Within r2SCAN, the (221) orthorhombic MnAl6 surface is found to have a surface energy of 1.28 J/m2.

the (100) Ir2HfIn surface (I4/mmm, no. 139) was studied in r2SCAN, where its work function equals 4.36 eV.

Ti3AsN (Cmcm, no. 63) was studied in r2SCAN, where its E_form equals -1.40 eV atom⁻¹.

Within r2SCAN, Ti5Mn4Cu (P4/mmm, no. 123) (remark: the magnetic order is undecided) is found to have a max. atomic moment of 2.33 μ_B, a magnetic polarization J of 0.00 T, an absolute spin polarisation at the Fermi level of 0.00 % and a lowest energy among non-FM spin configurations, referenced to FM of -3 meV per magnetic atom.

magnesium scandium sulfide thiospinel was studied in r²SCAN+rVV10, where its crystallographic density D_x equals 2.68 g/cm³, its energy above the lowest-energy combination of other phases equals -6 meV atom⁻¹ and its cohesion energy equals 5.29 eV atom⁻¹.

Ga4GeS4 (Pa-3) was studied in HSE06, with r²SCAN's spin-orbit correction, where its computed band gap E_g in the photovoltaic cell equals 2.83 eV.

Within r2SCAN, Al2Si2O7 (C2/c, no. 15) is found to have an ε_inf of 2.72.

Within r2SCAN, NaNbO2 (P63/mmc, no. 194) is found to have a volume per atom of 10.9 A^3/atom. Experiment gives NaNbO2 (P63/mmc) a volume of 11.01 Å³/atom (diffraction).

Within r2SCAN, the (110) β-manganese monoboride surface is found to have a work function of 4.50 eV.

Within r²SCAN+rVV10, Ca5Bi2Se2S6 (P-3m1, no. 164) is found to have a crystallographic density D_x of 4.35 g/cm³, an energy above the lowest-energy combination of other phases of 10 meV atom⁻¹ and a cohesion energy of 4.46 eV atom⁻¹.

LiSr2Cu2 (Cmmm, no. 65) was studied in r2SCAN, where its net spin moment equals 0.00 μB per atom.

MgRuO4 (P2/c) was studied in r2SCAN, where its volume per atom equals 10.7 A^3/atom.

Within r2SCAN, MnPd4 (I4/m, no. 87) is found to have an E_form of -0.29 eV atom⁻¹.

Within r2SCAN, CuBe2GaSe4 (I-42m, no. 121) is found to have an E_form of -0.73 eV atom⁻¹.

Within r2SCAN, Y12Co6Ag (Im-3) is found to have a crystallographic density D_x of 5.56 g/cm³, an energy above the lowest-energy combination of other phases of 32 meV atom⁻¹, a cohesion energy of 4.32 eV atom⁻¹ and a N(E_F) of 0.84 per eV per atom.

Within DFT (HSE06), sodium iron trifluoride (Cmcm, no. 63) (start: HSE06) is found to have a HSE06 generalized Kohn–Sham gap underlying the G₀W₀ calculation of 3.77 eV.